Cu3V2F12·12H2O (P-1): calculated and measured properties

### Volume
| source | value | notes |
|---|---|---|
| measured | 8.74 Å³/atom | 293 K, diffraction |
| r2SCAN+U | 8.53 Å³/atom | calculated |